Relaxed structures from a DFT study of Ge on Te's site in Bi2Te3 (R-3m)

They can include metastable forms and reference structures, such as a clean host or a free molecule. Learned potentials proposed many of the starting structures, and made any amorphous part.

A periodic cell (Bi20GeTe29, charge +1, atomic moments summing to 0.7 μB), relaxed in r2SCAN+rVV10:
50
Lattice="-10.9873 3.8061 0 -2.1975 6.3435 -10.4599 -2.1975 -8.8809 -10.4599" pbc="T T T"
Bi -8.761 0.033 -18.885
Bi -13.084 0.072 -18.854
Te -10.95 -1.295 -17.111
Te -13.225 2.498 -17.076
Te -8.847 2.485 -17.114
Te -6.548 -1.295 -16.975
Ge -4.429 -2.863 -15.029
Te -13.129 -2.543 -14.288
Te -8.812 -2.482 -14.281
Te -10.984 1.328 -14.261
Te -6.587 1.321 -14.217
Te -13.194 5.123 -14.213
Bi -6.44 -3.77 -12.86
Bi -13.359 0.023 -12.902
Bi -10.939 -3.788 -12.455
Bi -8.814 0.014 -12.481
Bi -10.996 3.861 -12.473
Bi -6.642 3.864 -12.516
Bi -13.143 7.667 -12.497
Bi -4.437 0.225 -12.339
Te -8.717 -5.06 -10.452
Te -4.39 -5.051 -10.466
Te -4.419 2.513 -10.482
Te -6.618 -1.259 -10.429
Te -2.198 -1.255 -10.368
Te -11.059 -1.217 -10.447
Te -8.8 2.524 -10.434
Te -11.009 6.326 -10.422
Te -6.564 6.317 -10.419
Te -2.203 6.325 -10.424
Bi -2.192 -6.32 -8.419
Bi -4.448 -2.592 -8.36
Bi -8.838 -2.526 -8.428
Bi -2.177 1.059 -8.449
Bi -10.979 1.215 -8.362
Bi -6.629 1.19 -8.39
Bi -8.782 5.055 -8.357
Bi -4.368 5.151 -8.204
Te -2.238 -3.864 -6.62
Te -8.829 -0.065 -6.605
Te -4.422 -0.067 -6.631
Te -11.011 3.747 -6.621
Te -6.617 3.753 -6.615
Te -2.176 3.955 -6.414
Te -6.603 -1.207 -3.802
Te -2.179 -1.211 -3.774
Te -4.394 2.511 -3.811
Te -8.743 2.603 -3.747
Bi -6.577 1.277 -1.998
Bi -2.194 1.275 -2.001

A periodic cell (Bi20GeTe29, charge +1, atomic moments summing to 0.6 μB), relaxed in r2SCAN+rVV10:
50
Lattice="-10.9873 3.8061 0 -2.1975 6.3435 -10.4599 -2.1975 -8.8809 -10.4599" pbc="T T T"
Bi -8.804 0.008 -18.904
Bi -13.11 0.08 -18.81
Te -10.961 -1.309 -17.116
Te -13.208 2.54 -17.097
Te -8.85 2.483 -17.138
Te -6.573 -1.282 -16.998
Ge -4.464 -2.786 -14.96
Te -13.129 -2.568 -14.279
Te -8.808 -2.51 -14.292
Te -11.015 1.303 -14.259
Te -6.586 1.317 -14.252
Te -13.177 5.123 -14.258
Bi -6.457 -3.798 -12.83
Bi -13.323 -0.038 -12.813
Bi -10.943 -3.817 -12.465
Bi -8.819 -0.008 -12.516
Bi -10.992 3.854 -12.491
Bi -6.628 3.855 -12.537
Bi -13.135 7.647 -12.525
Bi -4.434 0.2 -12.431
Te -4.398 -5.069 -10.479
Te -6.614 -1.277 -10.46
Te -11.075 -1.218 -10.492
Te -8.799 2.522 -10.459
Te -4.408 2.466 -10.548
Te -8.749 -5.091 -10.434
Te -2.198 -1.235 -10.372
Te -11.005 6.317 -10.435
Te -6.539 6.283 -10.414
Te -2.207 6.302 -10.435
Bi -2.172 1.058 -8.483
Bi -2.208 -6.322 -8.44
Bi -4.447 -2.596 -8.381
Bi -8.817 -2.53 -8.43
Bi -10.976 1.211 -8.387
Bi -6.611 1.184 -8.429
Bi -8.78 5.037 -8.381
Bi -4.361 5.147 -8.176
Te -4.422 -0.075 -6.654
Te -2.235 -3.867 -6.645
Te -8.814 -0.052 -6.636
Te -11.007 3.736 -6.647
Te -6.613 3.736 -6.633
Te -2.185 4.03 -6.292
Te -6.601 -1.221 -3.815
Te -2.171 -1.226 -3.797
Te -4.396 2.486 -3.805
Te -8.725 2.575 -3.762
Bi -2.195 1.247 -2.002
Bi -6.568 1.257 -2.012

A periodic cell (Bi20GeTe29), relaxed in r2SCAN+rVV10:
50
Lattice="-10.9873 3.8061 0 -2.1975 6.3435 -10.4599 -2.1975 -8.8809 -10.4599" pbc="T T T"
Bi -8.774 0.035 -18.91
Bi -13.102 0.075 -18.812
Te -10.959 -1.312 -17.111
Te -13.235 2.499 -17.067
Te -8.848 2.463 -17.133
Te -6.614 -1.249 -17.022
Ge -4.391 -2.785 -14.855
Te -13.12 -2.558 -14.303
Te -8.788 -2.491 -14.29
Te -10.979 1.33 -14.288
Te -6.589 1.323 -14.237
Te -13.185 5.131 -14.244
Bi -13.388 0.02 -12.94
Bi -6.449 -3.761 -12.797
Bi -10.939 -3.785 -12.463
Bi -8.833 0.017 -12.508
Bi -10.989 3.854 -12.492
Bi -6.619 3.869 -12.52
Bi -13.138 7.663 -12.522
Bi -4.448 0.192 -12.417
Te -8.739 -5.071 -10.452
Te -4.372 -5.068 -10.466
Te -4.402 2.482 -10.521
Te -6.609 -1.269 -10.424
Te -2.188 -1.273 -10.38
Te -11.028 -1.244 -10.425
Te -8.795 2.526 -10.45
Te -10.999 6.318 -10.439
Te -6.552 6.291 -10.441
Te -2.207 6.316 -10.433
Bi -2.174 1.044 -8.486
Bi -2.206 -6.333 -8.423
Bi -4.462 -2.599 -8.37
Bi -8.874 -2.527 -8.44
Bi -10.973 1.2 -8.365
Bi -6.611 1.188 -8.404
Bi -8.774 5.06 -8.371
Bi -4.347 5.168 -8.159
Te -2.236 -3.882 -6.631
Te -8.807 -0.079 -6.614
Te -4.416 -0.08 -6.643
Te -11.013 3.73 -6.644
Te -6.608 3.749 -6.618
Te -2.175 4.05 -6.302
Te -6.584 -1.204 -3.806
Te -2.165 -1.204 -3.792
Te -4.372 2.548 -3.8
Te -8.728 2.607 -3.753
Bi -6.56 1.279 -2.012
Bi -2.177 1.279 -2.005

A periodic cell (Bi20GeTe29), relaxed in r2SCAN+rVV10:
50
Lattice="-10.9873 3.8061 0 -2.1975 6.3435 -10.4599 -2.1975 -8.8809 -10.4599" pbc="T T T"
Bi -8.791 0.037 -18.904
Bi -13.122 0.094 -18.759
Te -10.961 -1.309 -17.102
Te -8.837 2.48 -17.124
Te -13.19 2.56 -17.079
Te -6.631 -1.224 -17.038
Te -4.38 -4.625 -16.59
Ge -4.411 -2.669 -14.606
Te -13.118 -2.578 -14.286
Te -8.793 -2.506 -14.272
Te -10.982 1.322 -14.289
Te -6.602 1.331 -14.281
Te -13.157 5.144 -14.279
Bi -13.363 0.01 -12.883
Bi -6.478 -3.783 -12.748
Bi -4.438 0.101 -12.594
Bi -8.829 0.011 -12.519
Bi -10.976 3.861 -12.499
Bi -6.6 3.855 -12.515
Bi -13.143 7.652 -12.509
Bi -10.95 -3.797 -12.448
Te -4.389 2.402 -10.593
Te -4.375 -5.064 -10.455
Te -8.79 2.534 -10.461
Te -8.785 -5.09 -10.406
Te -6.593 -1.263 -10.446
Te -2.185 -1.289 -10.403
Te -10.998 -1.25 -10.419
Te -11.002 6.311 -10.441
Te -6.533 6.278 -10.422
Te -2.202 6.313 -10.421
Bi -8.832 -2.497 -8.456
Bi -2.178 1.024 -8.549
Bi -2.199 -6.322 -8.429
Bi -4.464 -2.598 -8.386
Bi -10.956 1.202 -8.38
Bi -6.587 1.205 -8.436
Bi -8.771 5.06 -8.377
Bi -4.326 5.167 -8.126
Te -4.401 -0.065 -6.669
Te -11.016 3.743 -6.667
Te -2.224 -3.865 -6.644
Te -8.778 -0.045 -6.628
Te -6.604 3.756 -6.624
Te -6.572 -1.207 -3.806
Te -2.163 -1.208 -3.79
Te -4.387 2.521 -3.772
Te -8.732 2.598 -3.746
Bi -6.563 1.268 -1.994
Bi -2.174 1.269 -1.989

A periodic cell (Bi38GeTe56), relaxed in r2SCAN+rVV10:
95
Lattice="-4.3949 10.1496 -10.4599 -15.3822 3.8061 0 -4.3949 12.687 10.4599" pbc="T T T"
Te -4.395 10.151 -10.383
Bi -13.165 12.724 -8.403
Bi -8.783 12.693 -8.377
Bi -6.6 8.939 -8.296
Bi -17.572 12.805 -8.325
Te -15.349 11.446 -6.651
Te -10.99 11.418 -6.708
Te -13.136 15.231 -6.745
Te -8.775 15.235 -6.736
Te -17.519 15.293 -6.677
Te -6.575 11.468 -6.64
Te -4.374 7.846 -6.439
Ge -4.39 9.821 -4.477
Te -6.613 6.25 -3.759
Te -17.549 10.036 -3.797
Te -8.795 10.169 -3.795
Te -15.35 13.977 -3.789
Te -10.987 6.35 -3.68
Te -13.146 10.148 -3.696
Te -10.978 13.983 -3.675
Te -6.582 14.033 -3.675
Te -17.574 17.796 -3.69
Te -13.166 17.776 -3.683
Te -8.8 17.82 -3.69
Bi -6.312 8.892 -2.506
Bi -17.776 12.695 -2.521
Bi -8.754 12.626 -2.065
Bi -13.169 5.086 -1.982
Bi -8.782 5.097 -1.952
Bi -4.352 5.078 -1.988
Bi -15.327 8.903 -1.989
Bi -10.922 8.882 -1.996
Bi -13.198 12.687 -2.011
Bi -15.389 16.487 -2.012
Bi -10.991 16.529 -1.984
Bi -6.604 16.606 -2.012
Bi -13.126 20.306 -1.967
Bi -8.76 20.34 -1.957
Bi -17.507 20.361 -2.035
Bi -19.768 16.712 -1.871
Te -11.002 3.786 0.048
Te -6.573 3.79 0.022
Te -2.189 3.798 0.016
Te -13.171 7.61 0.013
Te -8.757 7.626 0.011
Te -4.383 7.614 -0.032
Te -15.395 11.437 -0.001
Te -10.969 11.435 0.009
Te -6.575 11.377 -0.031
Te -17.581 15.191 -0.028
Te -13.176 15.229 0.028
Te -19.774 19.007 -0.033
Te -15.375 19.025 0.017
Te -17.586 22.814 0.028
Te -8.777 15.278 0.095
Te -10.963 19.056 0.089
Te -13.159 22.822 0.059
Te -21.977 22.86 0.074
Bi -10.888 6.407 1.973
Bi -6.55 6.37 1.969
Bi -4.415 10.109 2
Bi -17.618 10.163 1.974
Bi -13.285 10.169 1.966
Bi -6.595 13.81 2.018
Bi -15.423 13.932 2.02
Bi -8.773 17.595 2.032
Bi -17.569 17.672 2.009
Bi -15.357 6.365 2.097
Bi -8.826 10.124 2.056
Bi -11.039 13.9 2.064
Bi -13.185 17.754 2.052
Bi -15.41 21.556 2.059
Bi -19.791 21.648 2.161
Te -15.398 8.902 3.733
Te -10.997 8.879 3.715
Te -6.579 8.853 3.719
Te -17.593 12.663 3.718
Te -13.219 12.656 3.737
Te -19.759 16.426 3.725
Te -10.985 16.443 3.749
Te -6.57 16.394 3.737
Te -15.392 16.468 3.737
Te -17.587 20.256 3.734
Te -8.787 12.652 3.754
Te -13.212 20.292 3.774
Te -10.93 11.442 6.764
Te -6.567 11.429 6.78
Te -15.378 11.453 6.753
Te -17.575 15.237 6.78
Te -13.166 15.24 6.8
Te -8.773 15.22 6.781
Te -19.76 19.044 6.781
Bi -15.356 13.973 8.474
Bi -10.946 13.967 8.494
Bi -6.56 13.967 8.477

A periodic cell (Bi38GeTe56, charge +2), relaxed in r2SCAN+rVV10:
95
Lattice="-4.3949 10.1496 -10.4599 -15.3822 3.8061 0 -4.3949 12.687 10.4599" pbc="T T T"
Te -4.418 10.156 -10.438
Bi -8.94 12.73 -8.532
Bi -13.225 12.672 -8.403
Bi -17.591 12.765 -8.435
Te -15.415 11.424 -6.685
Te -11.002 11.412 -6.743
Te -6.563 11.363 -6.681
Te -17.599 15.236 -6.661
Te -13.217 15.22 -6.736
Te -8.809 15.202 -6.733
Te -4.424 7.713 -6.641
Ge -4.587 10.073 -5.249
Te -6.573 6.373 -3.757
Te -8.747 10.145 -3.755
Te -11.015 6.364 -3.716
Te -17.576 10.148 -3.709
Te -13.148 10.148 -3.717
Te -15.409 13.948 -3.692
Te -10.957 13.966 -3.725
Te -6.577 13.998 -3.671
Te -17.61 17.777 -3.69
Te -13.19 17.759 -3.711
Te -8.814 17.798 -3.716
Bi -6.229 9.04 -2.477
Bi -8.807 5.157 -2.062
Bi -15.348 8.844 -2.068
Bi -8.741 12.614 -2.052
Bi -13.138 12.705 -2.051
Bi -13.197 5.062 -2.015
Bi -4.372 5.099 -2.022
Bi -10.943 8.896 -2
Bi -15.387 16.493 -2.011
Bi -10.995 16.487 -2.029
Bi -6.607 16.578 -2.037
Bi -17.532 20.341 -2.038
Bi -13.173 20.293 -2.021
Bi -8.783 20.334 -2.015
Bi -17.466 12.596 -1.888
Bi -19.772 16.687 -1.858
Te -15.428 11.439 -0.065
Te -10.998 3.798 0.019
Te -6.605 3.793 0.046
Te -2.198 3.8 0.005
Te -13.201 7.616 0.008
Te -8.782 7.611 0.015
Te -4.474 7.638 -0.038
Te -11.012 11.422 0.008
Te -6.601 11.357 -0.022
Te -17.58 15.217 0.033
Te -13.195 15.216 0.008
Te -19.777 19.001 -0.028
Te -15.4 19.025 0.011
Te -10.993 19.03 0.03
Te -17.602 22.821 0.008
Te -13.189 22.825 0.025
Te -21.992 22.867 0.041
Te -8.791 15.232 0.058
Bi -10.883 6.391 1.889
Bi -8.818 17.579 1.946
Bi -15.365 6.357 2.022
Bi -17.671 10.147 1.993
Bi -4.416 10.119 2.031
Bi -8.798 10.163 2.036
Bi -6.602 13.84 2.035
Bi -13.21 17.736 2.027
Bi -15.43 21.543 2.037
Bi -11.062 21.533 1.986
Bi -6.614 6.357 2.073
Bi -13.169 10.098 2.108
Bi -11.047 13.912 2.053
Bi -15.42 13.959 2.066
Bi -17.579 17.733 2.073
Bi -19.826 21.63 2.118
Te -10.985 8.85 3.729
Te -15.446 8.897 3.706
Te -17.603 12.658 3.731
Te -19.774 16.441 3.749
Te -6.61 16.417 3.708
Te -11.001 16.455 3.724
Te -17.605 20.287 3.75
Te -13.214 20.274 3.721
Te -6.614 8.885 3.751
Te -13.213 12.658 3.759
Te -8.805 12.664 3.751
Te -15.383 16.473 3.765
Te -15.39 11.444 6.738
Te -10.973 11.433 6.723
Te -6.605 11.428 6.745
Te -17.583 15.231 6.741
Te -8.806 15.243 6.749
Te -19.781 19.007 6.722
Te -13.183 15.258 6.757
Bi -15.37 13.962 8.443
Bi -10.997 13.967 8.424
Bi -6.602 13.968 8.437

A periodic cell (Bi38GeTe56, charge -1, atomic moments summing to 0.6 μB), relaxed in r2SCAN+rVV10:
95
Lattice="-4.3949 10.1496 -10.4599 -15.3822 3.8061 0 -4.3949 12.687 10.4599" pbc="T T T"
Bi -17.577 12.68 -8.421
Bi -13.218 12.689 -8.436
Bi -8.799 12.684 -8.419
Te -15.382 11.387 -6.755
Te -13.18 15.229 -6.752
Te -8.803 15.231 -6.754
Te -4.394 7.646 -6.706
Te -10.999 11.416 -6.746
Te -6.571 11.402 -6.716
Te -17.606 15.195 -6.703
Te -6.588 6.343 -3.763
Te -17.594 10.153 -3.775
Te -8.812 10.185 -3.762
Ge -4.381 10.183 -3.845
Te -15.385 13.98 -3.769
Te -6.628 13.97 -3.77
Te -17.573 17.775 -3.769
Te -10.982 6.361 -3.723
Te -13.181 10.163 -3.725
Te -11 13.968 -3.712
Te -13.206 17.772 -3.721
Te -8.793 17.77 -3.724
Bi -6.445 8.978 -2.298
Bi -17.709 12.773 -2.284
Bi -19.781 16.367 -2.281
Bi -13.177 5.097 -2.027
Bi -8.767 5.1 -2.021
Bi -4.381 5.103 -2.022
Bi -15.382 8.922 -2.026
Bi -10.963 8.895 -2.024
Bi -13.209 12.695 -2.026
Bi -8.781 12.699 -2.015
Bi -15.401 16.491 -2.025
Bi -10.991 16.509 -2.031
Bi -6.577 16.488 -2.025
Bi -17.593 20.292 -2.025
Bi -13.181 20.308 -2.025
Bi -8.781 20.307 -2.028
Te -10.991 3.805 -0.012
Te -6.583 3.796 -0.009
Te -2.201 3.805 -0.007
Te -13.201 7.62 -0.016
Te -8.808 7.608 0.004
Te -4.404 7.617 -0.017
Te -15.41 11.432 -0.011
Te -11.001 11.429 -0.011
Te -6.608 11.421 -0.011
Te -17.602 15.223 -0.016
Te -13.197 15.23 -0.007
Te -8.803 15.247 0.004
Te -19.786 19.01 -0.017
Te -15.389 19.029 -0.006
Te -10.987 19.037 0.002
Te -21.981 22.833 -0.01
Te -17.579 22.838 -0.011
Te -13.183 22.841 -0.002
Bi -15.38 6.338 2.041
Bi -10.968 6.384 2.012
Bi -6.595 6.357 1.974
Bi -8.806 10.147 1.991
Bi -4.429 10.137 1.994
Bi -17.616 10.161 1.983
Bi -13.26 10.17 1.979
Bi -15.437 13.949 1.979
Bi -11.018 13.936 2.033
Bi -6.609 13.918 1.98
Bi -17.616 17.719 1.98
Bi -13.208 17.75 2.02
Bi -19.792 21.496 1.975
Bi -15.409 21.558 2.024
Bi -10.992 21.567 2.027
Bi -8.797 17.761 2.051
Te -15.399 8.877 3.713
Te -11.01 8.897 3.703
Te -6.606 8.868 3.699
Te -17.601 12.679 3.702
Te -13.208 12.68 3.71
Te -8.795 12.675 3.707
Te -19.794 16.475 3.705
Te -15.399 16.479 3.703
Te -10.996 16.481 3.722
Te -6.593 16.474 3.71
Te -17.585 20.279 3.705
Te -13.191 20.29 3.713
Te -15.387 11.427 6.731
Te -10.999 11.417 6.739
Te -6.597 11.428 6.733
Te -17.58 15.239 6.735
Te -13.182 15.242 6.738
Te -8.788 15.243 6.735
Te -19.779 19.057 6.735
Bi -15.37 13.971 8.433
Bi -10.973 13.959 8.426
Bi -6.579 13.97 8.432
Te -4.394 12.687 10.456

A periodic cell (Bi38GeTe56, charge +1, atomic moments summing to 0.6 μB), relaxed in r2SCAN+rVV10:
95
Lattice="-4.3949 10.1496 -10.4599 -15.3822 3.8061 0 -4.3949 12.687 10.4599" pbc="T T T"
Te -19.773 13.959 -10.384
Bi -13.169 12.711 -8.401
Bi -8.805 12.7 -8.385
Bi -17.565 12.793 -8.361
Bi -6.617 8.901 -8.346
Te -10.987 11.417 -6.707
Te -15.355 11.451 -6.657
Te -13.154 15.247 -6.741
Te -8.774 15.239 -6.725
Te -17.54 15.275 -6.651
Te -6.545 11.415 -6.61
Te -4.378 7.776 -6.491
Ge -4.451 9.915 -4.789
Te -17.561 10.101 -3.757
Te -8.774 10.143 -3.757
Te -10.977 6.34 -3.676
Te -6.595 6.292 -3.73
Te -13.15 10.145 -3.694
Te -15.368 13.969 -3.744
Te -10.979 13.98 -3.688
Te -6.581 14.03 -3.671
Te -17.592 17.797 -3.685
Te -13.178 17.784 -3.693
Te -8.81 17.825 -3.699
Bi -6.264 8.93 -2.442
Bi -17.773 12.735 -2.386
Bi -8.755 12.62 -2.073
Bi -13.18 5.081 -1.993
Bi -8.776 5.098 -1.963
Bi -4.349 5.074 -1.993
Bi -15.337 8.909 -1.993
Bi -10.94 8.875 -1.989
Bi -13.184 12.682 -2.002
Bi -15.389 16.499 -2.01
Bi -10.999 16.516 -2.005
Bi -6.609 16.603 -2.025
Bi -13.136 20.306 -1.975
Bi -8.765 20.341 -1.971
Bi -17.512 20.361 -2.032
Bi -19.769 16.728 -1.835
Te -4.4 7.641 -0.067
Te -15.444 11.468 -0.05
Te -2.185 3.801 0.024
Te -13.187 7.61 0.014
Te -8.766 7.62 0.021
Te -10.979 11.435 0.006
Te -6.584 11.368 -0.035
Te -17.59 15.189 -0.033
Te -13.183 15.229 0.017
Te -19.779 19.029 -0.019
Te -15.38 19.029 0.02
Te -17.583 22.823 0.034
Te -11.003 3.797 0.053
Te -6.547 3.79 0.056
Te -8.78 15.257 0.077
Te -10.966 19.051 0.08
Te -13.148 22.822 0.078
Te -21.978 22.867 0.077
Bi -10.892 6.426 1.952
Bi -6.568 6.365 2.021
Bi -4.417 10.119 2.012
Bi -17.615 10.159 1.984
Bi -13.277 10.177 1.96
Bi -6.596 13.825 2.035
Bi -15.426 13.941 2.021
Bi -8.792 17.57 1.985
Bi -17.569 17.694 2.027
Bi -13.195 17.745 2.047
Bi -15.363 6.347 2.099
Bi -8.821 10.142 2.057
Bi -11.048 13.906 2.063
Bi -15.407 21.552 2.059
Bi -19.795 21.648 2.161
Te -15.408 8.918 3.718
Te -11.024 8.901 3.7
Te -6.589 8.874 3.736
Te -17.593 12.67 3.72
Te -13.225 12.661 3.734
Te -19.756 16.434 3.735
Te -10.99 16.446 3.742
Te -6.582 16.4 3.728
Te -15.39 16.468 3.744
Te -17.585 20.252 3.744
Te -8.798 12.661 3.758
Te -13.207 20.281 3.763
Te -10.935 11.444 6.758
Te -6.576 11.434 6.777
Te -15.38 11.46 6.753
Te -17.572 15.235 6.77
Te -13.157 15.237 6.801
Te -8.773 15.22 6.779
Te -19.765 19.046 6.771
Bi -15.361 13.971 8.473
Bi -10.952 13.963 8.485
Bi -6.557 13.972 8.471

A periodic cell (Bi38GeTe56, charge +3, atomic moments summing to 0.7 μB), relaxed in r2SCAN+rVV10:
95
Lattice="-4.3949 10.1496 -10.4599 -15.3822 3.8061 0 -4.3949 12.687 10.4599" pbc="T T T"
Te -4.41 10.171 -10.44
Bi -17.656 12.566 -8.504
Bi -8.824 12.671 -8.42
Bi -13.205 12.77 -8.385
Te -17.586 15.236 -6.909
Te -4.412 7.616 -6.713
Te -15.409 11.437 -6.706
Te -11.016 11.429 -6.71
Te -6.606 11.409 -6.718
Te -8.791 15.212 -6.686
Te -13.203 15.251 -6.718
Ge -17.993 15.005 -4.276
Te -10.99 6.349 -3.717
Te -6.611 6.396 -3.71
Te -17.586 10.181 -3.673
Te -13.164 10.176 -3.706
Te -8.768 10.172 -3.712
Te -15.488 14 -3.669
Te -10.981 13.972 -3.696
Te -6.556 13.964 -3.694
Te -17.603 17.674 -3.679
Te -13.191 17.788 -3.678
Te -8.815 17.808 -3.727
Bi -6.469 8.983 -2.173
Bi -6.608 16.528 -2.084
Bi -13.182 5.107 -2.004
Bi -8.793 5.084 -2.019
Bi -4.42 5.131 -2.035
Bi -15.343 8.863 -2.047
Bi -10.973 8.881 -2.048
Bi -8.749 12.713 -2.015
Bi -10.951 16.527 -1.992
Bi -13.158 20.34 -1.997
Bi -8.783 20.346 -2.01
Bi -13.007 12.652 -1.903
Bi -15.301 16.563 -1.895
Bi -17.533 20.518 -1.92
Bi -17.48 12.574 -1.798
Bi -19.801 16.647 -1.794
Te -10.998 3.824 0.023
Te -6.609 3.823 0.039
Te -2.23 3.846 0.024
Te -13.197 7.643 0.017
Te -4.433 7.631 0.037
Te -8.706 7.694 -0.013
Te -15.423 11.447 -0.021
Te -11.003 11.43 -0.011
Te -6.619 11.423 0.036
Te -13.191 15.233 0.019
Te -8.795 15.243 0.02
Te -19.787 19.006 -0.035
Te -10.997 19.037 0.017
Te -15.4 19.051 0.02
Te -21.98 22.817 0.013
Te -17.601 22.832 -0.02
Te -13.201 22.858 0.022
Te -17.59 15.237 0.069
Bi -10.811 6.466 1.844
Bi -15.54 6.409 1.975
Bi -8.825 17.747 2.042
Bi -13.191 17.789 2.049
Bi -11.009 21.573 2.039
Bi -6.556 6.334 2.084
Bi -13.16 10.105 2.146
Bi -17.635 10.174 2.067
Bi -8.725 10.172 2.137
Bi -4.389 10.171 2.063
Bi -15.396 13.98 2.094
Bi -10.999 13.974 2.064
Bi -6.622 13.955 2.058
Bi -17.581 17.755 2.093
Bi -15.395 21.593 2.077
Bi -19.804 21.619 2.156
Te -11.005 16.497 3.749
Te -13.195 20.312 3.748
Te -15.424 8.897 3.751
Te -10.961 8.871 3.762
Te -6.587 8.877 3.794
Te -17.589 12.701 3.768
Te -13.183 12.687 3.758
Te -8.806 12.714 3.778
Te -19.796 16.504 3.759
Te -15.38 16.505 3.766
Te -6.613 16.491 3.759
Te -17.578 20.312 3.77
Te -17.608 15.272 6.74
Te -8.792 15.276 6.749
Te -19.785 19.032 6.744
Te -15.379 11.476 6.756
Te -10.982 11.482 6.765
Te -6.607 11.456 6.76
Te -13.185 15.266 6.751
Bi -15.397 14.026 8.419
Bi -10.948 14.027 8.453
Bi -6.597 13.991 8.453

A periodic cell (Bi38GeTe56, charge -2), relaxed in r2SCAN+rVV10:
95
Lattice="-4.3949 10.1496 -10.4599 -15.3822 3.8061 0 -4.3949 12.687 10.4599" pbc="T T T"
Te -4.395 10.145 -10.441
Bi -17.555 12.694 -8.371
Bi -13.201 12.685 -8.393
Bi -8.772 12.682 -8.38
Te -15.378 11.408 -6.688
Te -10.992 11.424 -6.685
Te -17.587 15.22 -6.659
Te -13.175 15.232 -6.698
Te -8.799 15.232 -6.702
Te -4.396 7.635 -6.646
Te -6.574 11.404 -6.647
Ge -4.406 10.152 -4.031
Te -6.567 6.346 -3.77
Te -17.594 10.157 -3.78
Te -8.782 10.166 -3.768
Te -6.607 13.933 -3.773
Te -15.4 13.972 -3.782
Te -17.577 17.735 -3.782
Te -10.973 6.347 -3.734
Te -13.175 10.153 -3.734
Te -11.005 13.952 -3.729
Te -8.776 17.747 -3.735
Te -13.186 17.759 -3.743
Bi -6.371 9.014 -2.283
Bi -17.808 12.82 -2.297
Bi -19.786 16.234 -2.289
Bi -13.174 5.091 -2.014
Bi -8.747 5.112 -2.01
Bi -4.381 5.098 -2.031
Bi -15.393 8.925 -2.022
Bi -10.941 8.888 -2.013
Bi -13.234 12.689 -2.025
Bi -8.781 12.684 -2.025
Bi -15.412 16.478 -2.041
Bi -10.993 16.494 -2.028
Bi -6.573 16.456 -2.017
Bi -17.601 20.255 -2.026
Bi -13.182 20.296 -2.022
Bi -8.776 20.292 -2.015
Te -10.992 3.803 0.013
Te -6.581 3.794 0.011
Te -2.195 3.802 0.013
Te -13.197 7.611 0.012
Te -8.798 7.606 0.03
Te -4.393 7.612 0.011
Te -15.389 11.418 0.031
Te -10.996 11.419 0.011
Te -6.598 11.413 0.014
Te -17.582 15.225 0.019
Te -13.19 15.227 0.014
Te -8.795 15.229 0.02
Te -19.777 19.026 0.03
Te -15.379 19.029 0.018
Te -10.983 19.032 0.022
Te -21.975 22.835 0.014
Te -17.573 22.829 0.011
Te -13.179 22.832 0.019
Bi -10.95 6.391 2.039
Bi -6.59 6.357 2.009
Bi -8.8 10.137 2.023
Bi -4.418 10.139 2.025
Bi -17.605 10.164 2.011
Bi -13.249 10.179 2.017
Bi -15.423 13.948 2.01
Bi -6.596 13.919 2.009
Bi -17.603 17.728 2.012
Bi -19.782 21.489 2.006
Bi -15.357 6.341 2.089
Bi -11.001 13.939 2.066
Bi -13.197 17.748 2.06
Bi -8.778 17.771 2.083
Bi -15.396 21.559 2.062
Bi -10.975 21.567 2.073
Te -15.4 8.886 3.774
Te -10.994 8.894 3.761
Te -6.596 8.874 3.759
Te -17.594 12.685 3.758
Te -13.2 12.691 3.771
Te -8.789 12.677 3.762
Te -19.786 16.484 3.759
Te -15.396 16.485 3.76
Te -10.99 16.484 3.776
Te -6.592 16.475 3.766
Te -17.584 20.291 3.768
Te -13.191 20.294 3.777
Te -15.381 11.409 6.723
Te -10.994 11.398 6.724
Te -6.584 11.413 6.721
Te -17.571 15.225 6.725
Te -13.172 15.234 6.729
Te -8.781 15.221 6.722
Te -19.772 19.047 6.726
Bi -10.978 13.947 8.436
Bi -15.367 13.966 8.448
Bi -6.579 13.959 8.441
